We ran HSE06 on a Si atom occupying an In lattice site (site 3 of 3) in Al4GaIn3As8 (Cm) (1 out of 6) (remark: doubtful) and found that its calculated maximum gap around the Fermi energy is 0.976 eV, its total magnetic moment per cell is 0.000 Bohr magnetons and its largest single-site spin moment (m_max) is 0.000 Bohr magnetons.

When an Ir atom occupying a Co lattice site (site 1 of 2) in Co3YO6 (C2/m) (1 out of 9) is calculated with r2SCAN+rVV10, the calculated maximum gap around the Fermi energy is 1.502 eV and the calculated ε(lowest unoccupied) − ε(highest occupied) is 1.502 eV.

When Al substituting for Hg in BeHg3Te4 (P-43m) (1 in 12) is calculated with HSE06, the calculated maximum gap around the Fermi energy is 0.831 eV and the calculated ε(lowest unoccupied) − ε(highest occupied) is 0.000 eV.

When a S atom occupying a N lattice site (next to 2 Ge and 1 Hf) in HfGeN2O (Cm) (1 out of 14) is calculated with HSE06, the calculated maximum gap around the Fermi energy is 2.794 eV and the calculated ε(lowest unoccupied) − ε(highest occupied) is 0.000 eV.

When a S atom occupying an O lattice site in BaH4O2Br2 (C2/c) (1 out of 16) is calculated with DSH, the calculated maximum gap around the Fermi energy is 7.253 eV and the calculated ε(lowest unoccupied) − ε(highest occupied) is 7.253 eV.

When beta-HgS (F-43m) is calculated with HSE06, the calculated maximum gap around the Fermi energy is 0.376 eV and the calculated ε(lowest unoccupied) − ε(highest occupied) is 0.376 eV. In the lab, HgS (F-43m) shows an optical gap of 0.54 eV (film, absorption edge from transmission and reflection).

When a Pb atom occupying a Ga lattice site in ZnGaInO4 (Cmcm) (1 out of 4) is calculated with r2SCAN, the calculated maximum gap around the Fermi energy is 1.018 eV and the calculated ε(lowest unoccupied) − ε(highest occupied) is 0.000 eV. As measured, undoped ZnGaInO4 (phase not stated) has a band gap of 3.4 eV.

When a Te atom occupying a Br lattice site in GaCuBr4 (I-4) (1 out of 20) is calculated with HSE06, the calculated maximum gap around the Fermi energy is 1.721 eV, the calculated ε(lowest unoccupied) − ε(highest occupied) is 1.525 eV and the total magnetic moment per cell is 1 Bohr magnetons.

We ran r2SCANh on Zn3Hg2CdTe6 (Cm) and found that its calculated maximum gap around the Fermi energy is 1.233 eV and its calculated ε(lowest unoccupied) − ε(highest occupied) is 1.233 eV.

When a Cd atom occupying a Tl lattice site (6-fold site) in Tl5Nb2S4Br9 (C2/m) (1 out of 10) is calculated with r2SCAN+SOC, the calculated maximum gap around the Fermi energy is 1.777 eV and the calculated ε(lowest unoccupied) − ε(highest occupied) is 0.000 eV.

We ran HSE06+D3(BJ) on an Ag atom occupying a Zn lattice site (site 1 of 2) in In2Zn2S5 (R3m) (1 out of 8) and found that its calculated maximum gap around the Fermi energy is 1.618 eV and its calculated ε(lowest unoccupied) − ε(highest occupied) is 0.000 eV. Experimentally, undoped In2Zn2S5 (IIIa, R3m) has a band gap of 2.65 eV (77 K, direct, E perpendicular to c, reflection).

When a N atom occupying an As lattice site in chalcopyrite CdSiAs2 (1 out of 16) is calculated with LDA, the calculated maximum gap around the Fermi energy is 0.257 eV and the calculated ε(lowest unoccupied) − ε(highest occupied) is 0.257 eV. As measured, undoped CdSiAs2 (I-42d) has a band gap of 1.6 eV.

When a S atom occupying a Se lattice site (site 2 of 4) in Cd5MgSe6 (R3) (1 out of 12) is calculated with r2SCAN, the calculated maximum gap around the Fermi energy is 1.446 eV and the calculated ε(lowest unoccupied) − ε(highest occupied) is 1.446 eV.

When a neutral Te antisite on the Cd site (site 3 of 4) in Cd4Se3Te (Pm) (32-atom supercell) is calculated with DD-r2SCANH, the calculated maximum gap around the Fermi energy is 1.051 eV, the calculated ε(lowest unoccupied) − ε(highest occupied) is 1.051 eV, the total magnetic moment per cell is 2 Bohr magnetons and the largest single-site spin moment (m_max) is 0.655 Bohr magnetons.

When KHBr2 (I4/mcm) is calculated with HSE12s, the calculated maximum gap around the Fermi energy is 5.629 eV and the calculated ε(lowest unoccupied) − ε(highest occupied) is 5.629 eV.

We ran LAK on BaIn2O4 (I41/amd) and found that its calculated maximum gap around the Fermi energy is 2.288 eV and its calculated ε(lowest unoccupied) − ε(highest occupied) is 2.288 eV. In the lab, BaIn2O4 (monoclinic, P21/c) shows a band gap of 2.8 eV (powder, diffuse reflectance).